[DFT-r2SCAN] tetragonal CuIn2AsTe2 (I-4m2): net magnetization = 0.00 μ_B/atom
[r²SCAN+U+rVV10] monoclinic Mn2NbS6 (C2/m) (remark: the magnetic order is undecided): net magnetization = 0.77 μ_B/atom
[DFT-PBEsol] monoclinic BaRh2Si9 (C2/c): net magnetization = 0.00 μ_B/atom
[DFT-r2SCAN] tetragonal Co3Ni4 (I4/mmm): net magnetization = 1.19 μ_B/atom
[r²SCAN+rVV10] Sc2NiSi (P21/m): net magnetization = 0.00 μ_B/atom
[revTPSS] B19 MoIr (Pmma): net magnetization = 0.00 μ_B/atom
[DFT-r2SCAN] orthorhombic La2Ru3Ga9 (Cmcm): net magnetization = 0.00 μ_B/atom
[DFT-r2SCAN] hexagonal Zn2Sn3O8 (P6_3mc): net magnetization = 0.00 μ_B/atom
[DFT-r2SCAN] Y2Au3Cd3 (R3m): net magnetization = 0.00 μ_B/atom
[DFT-r2SCAN] monoclinic NaLaMgWO6 (C2/m): net magnetization = 0.00 μ_B/atom
[DFT-r2SCAN] Ba2LuSbO6 (Fm-3m): net magnetization = 0.00 μ_B/atom
[r²SCAN+rVV10] 4H-NbSe2 (remark: the magnetic order is undecided): net magnetization = 0.29 μ_B/atom
[r²SCANh] tetragonal Be7Cd8SnSi16As32 (I-4): net magnetization = 0.00 μ_B/atom
[DFT-r2SCAN] trigonal Mg3Au (P-3c1): net magnetization = 0.00 μ_B/atom
[r²SCAN+rVV10] tetragonal Zr8In (I4/mmm): net magnetization = 0.00 μ_B/atom
[DFT-r2SCAN] MoSi2-type Ti2Pd: net magnetization = 0.00 μ_B/atom
[DFT-PBEsol] orthorhombic BaCu2SnSe4 (Ama2): net magnetization = 0.00 μ_B/atom
[DFT-r2SCAN] triclinic Y7RhZr8N16 (P-1): net magnetization = 0.00 μ_B/atom
[r²SCAN+rVV10] CuInSnS4 (P4122): net magnetization = 0.00 μ_B/atom
[DFT-r2SCAN] Nb2Pt (P42/mnm): net magnetization = 0.00 μ_B/atom
[DFT-r2SCAN] monoclinic In4SiO8 (C2/m): net magnetization = 0.00 μ_B/atom
[r²SCAN+U] monoclinic KGdW2O8 (C2/c) (remark: the magnetic order is undecided): net magnetization = 0.00 μ_B/atom
[DFT-r2SCAN] Rh2MnGa (Fm-3m): net magnetization = 0.00 μ_B/atom
[DFT-r2SCAN] hexagonal ThPt4Ga6 (P-6m2): net magnetization = 0.00 μ_B/atom
[r²SCAN+rVV10] ZnBe4Te5 (I-4): net magnetization = 0.00 μ_B/atom
[DFT-r2SCAN] Pu4Ru7Ge6 (Im-3m): net magnetization = 1.00 μ_B/atom
[DFT-r2SCAN] hexagonal Zr2Fe3Ir (P6_3/mmc): net magnetization = 0.00 μ_B/atom
[r²SCAN+rVV10] hexagonal Nb3SbTe3 (P6_3/m): net magnetization = 0.00 μ_B/atom
[vdW-DF3-opt2] rhombohedral DyOBr (R-3m) (remark: 4f moments left out): net magnetization = 0.00 μ_B/atom [experiment: DyOBr (tetragonal layered, DyOCl-type, P4/nmm): saturation moment per atom 3.067 μB (single crystal, in a saturating field, 2 K, isothermal magnetisation)]
[DFT-HSE06] CuCdAlS3 (C2221): net magnetization = 0.00 μ_B/atom
[r²SCAN+rVV10] Sc4P3Te (R-3m): net magnetization = 0.00 μ_B/atom
[r²SCAN+rVV10] orthorhombic Y3Sb2Se (Immm): net magnetization = 0.00 μ_B/atom